Q: What does r2SCAN meta-GGA give for a (210)-oriented marcasite FeTe$_{2}$ surface in #58 (spin-unpolarized)?
A: The surface energy γ is 1.04 J m⁻².

Task: estimate the r2SCAN meta-GGA result for hexagonal Mn$_{4}$Co$_{3}$Ni$_{3}$Si$_{2}$ in #187.
Answer: density ρ 7.21 g cm⁻³, E$_{hull}$ (compound itself excluded from the hull) 78 meV per atom, cohesive energy E$_{c}$ 4.55 eV atom⁻¹ and D(E$_{F}$) 0.61 per eV per atom

Q: What does r2SCAN+U give for triclinic Li$_{3}$Cu$_{2}$W$_{4}$O$_{16}$ in #1?
A: The heat of formation is -1.96 eV atom⁻¹.

Task: estimate the r2SCAN+U result for Mg3Mo2O7 in Cc.
Answer: cell volume per atom 10.8 Å³/atom

Task: estimate the r2SCAN meta-GGA result for LiTiPd6 in P4/mmm.
Answer: density ρ 9.86 g cm⁻³, E$_{hull}$ (compound itself excluded from the hull) 10 meV per atom, cohesive energy E$_{c}$ 4.33 eV atom⁻¹ and D(E$_{F}$) 1.00 per eV per atom

Task: estimate the r2SCAN meta-GGA result for orthorhombic ErNiSn$_{4}$ in #65.
Answer: density ρ 8.48 g cm⁻³, E$_{hull}$ (compound itself excluded from the hull) 61 meV per atom and D(E$_{F}$) 0.37 per eV per atom

Q: What does Boltzmann equation in r2SCAN give for LaMnSbO6 in P-31c (temperature: 300) (remark: without scattering by spins)?
A: The lattice thermal conductivity (κ$_{xx}$ + κ$_{yy}$ + κ$_{zz}$)/3 at 300 K in r2SCAN is 7.27 W/(m K), the lattice contribution to the thermal conductivity along the least conducting axis at 300 K, calculated by solving the BTE with the r²SCAN functional is 5.94 W/(m K) and the ratio of κ$_{L}$ in the most conductive direction to that in the least conductive at 300 K (Boltzmann transport, r²SCAN) is 1.34.

Q: What does r2SCAN meta-GGA give for orthorhombic Y$_{3}$CoO$_{6}$ in #36?
A: The min ω$_{opt}$(Γ) is 95 1/cm.

Q: What does HSE06+D3 give for HgCd2Se2S in Cmc21?
A: The cell volume per atom is 26.8 Å³/atom.

Q: What does Boltzmann equation in r2SCAN+rVV10 give for monoclinic MgBe$_{2}$Se$_{3}$ in #9?
A: The fractional contribution of intermode tunnelling to κ$_{ph}$ at T = 300 K from the phonon Boltzmann equation in r2SCAN is 1.00 %, the ratio of κ$_{L}$ in the most conductive direction to that in the least conductive at 300 K (Boltzmann transport, r²SCAN) is 1.06, the lattice contribution to the thermal conductivity along the least conducting axis at 300 K, calculated by solving the BTE with the r²SCAN functional is 18.97 W/(m K), the ⟨Γ/ω⟩ (phonon BTE, r2SCAN, 300 K) is 0.60 % and the isotropically averaged lattice contribution to the thermal conductivity at 300 K (vdW-corrected r2SCAN) is 19.54 W/(m K).

Q: What does DFT (PBEsol) give for hexagonal NbCu$_{2}$ in #191?
A: The electrical resistivity due to phonon scattering at 300 K along the least resistive direction is 3.55 μΩ-cm, the maximum-to-minimum directional resistivity ratio is 8.63, the phonon contribution to the electrical resistivity at 77 K (Ziman formula) is 1.07 μΩ-cm, the relative temperature coefficient of the electron-phonon resistivity, d(ln ρ)/dT, at 300 K is 0.374 % per K, the τ$_{Drude}$(300 K) is 24.0 fs and the PBEsol plasma energy is 4.86 eV.

Q: What does r2SCAN meta-GGA give for a (101)-oriented orthorhombic ScFe$_{3}$Si$_{2}$ surface in #59?
A: The surface energy γ is 2.23 J m⁻².

Q: What does HSE06 hybrid DFT give for Zn2SnSiAs4 in I-4?
A: The theoretical direct gap E$_{g}$^dir is 1.37 eV.

Task: estimate the r2SCAN+rVV10 result for monoclinic Te$_{2}$O$_{5}$ in #4.
Answer: heat of formation -1.09 eV atom⁻¹

In the lab, TiSi2 (Fddd) shows a volume of 14.14 Å³/atom (diffraction).
Q: What does DFT (PBEsol) give for C54 TiSi$_{2}$ in #70?
A: The cell volume per atom is 13.8 Å³/atom.

Task: estimate the a model fitted to full electron-phonon transport (PBEsol, on bands fitted to HSE06's, with spin-orbit coupling) result for orthorhombic Cd$_{3}$Te$_{2}$S in #44 (carriers: holes) (remark: not converged).
Answer: optimal orientation-averaged p-type S²σ from a model fitted to full e-ph matrix elements 7.9 μW/(cm K²)

Q: What does r2SCAN meta-GGA give for orthorhombic Y$_{2}$Rh$_{3}$Sn$_{5}$ in #36?
A: The B$_{0}$ is 110 GPa.

Task: estimate the HSE06 with spin-orbit coupling where it matters, at 300 K result for rhombohedral In$_{6}$TeO$_{12}$ in #148.
Answer: conduction-band DOS effective mass from HSE06 0.23 m_0

Task: estimate the r2SCAN meta-GGA result for rhombohedral GaGeTe in #166.
Answer: modulus of elasticity in shear 17 GPa and modulus of elasticity in tension 41 GPa

Q: What does r2SCAN meta-GGA give for monoclinic BaSiP$_{2}$ in #15?
A: The κ$_{ph}$,a (300 K, r2SCAN BTE) is 1.22 W/(m K), the b-axis lattice thermal conductivity at 300 K from the Boltzmann transport equation with r2SCAN is 1.15 W/(m K), the κ$_{L}$ along c at 300 K (r2SCAN-BTE) is 0.60 W/(m K), the phonon mean free path at 50% cumulative lattice thermal conductivity at 300 K (BTE, r2SCAN) is 5.0 nm, the mean κ$_{lat}$ at 300 K with no phonon–isotope scattering (r2SCAN phonon BTE) is 0.99 W/(m K) and the four-phonon scattering fraction for heat-carrying modes at 300 K from the Boltzmann transport equation with r2SCAN is 16.4 %.

Task: estimate the r2SCANh result for monoclinic LiCaGaN$_{2}$ in #14.
Answer: cell volume per atom 11.6 Å³/atom

Task: estimate the r2SCAN meta-GGA result for tetragonal LaCdO in #129.
Answer: density ρ 6.12 g cm⁻³, E$_{hull}$ (compound itself excluded from the hull) 75 meV per atom, cohesive energy E$_{c}$ 4.75 eV atom⁻¹ and D(E$_{F}$) 0.43 per eV per atom

Q: What does Eliashberg theory (on r2SCAN's linear response, with PBEsol's spin-orbit correction) give for cubic Ba$_{3}$OTe in #221?
A: The r2SCAN electronic specific heat coefficient γ, including any spin-orbit correction is 14.30 mJ/(mol K²), the anisotropic Eliashberg Tc with the r2SCAN functional (incl. SOC correction, if any) is 2.4 K, the electron-phonon coupling constant is 0.71, the T$_{c}$ (isotropic Migdal–Eliashberg) is 2.3 K, the spread of the SC gap Δ(k) over the FS (r2SCAN, incl. any SOC correction) is 33 % and the clean-limit London penetration depth (r2SCAN, with any spin-orbit correction) is 55 nm.

Task: estimate the r2SCAN meta-GGA result for the (010) surface of Hf2TiC2 in C2/m.
Answer: work function 3.66 eV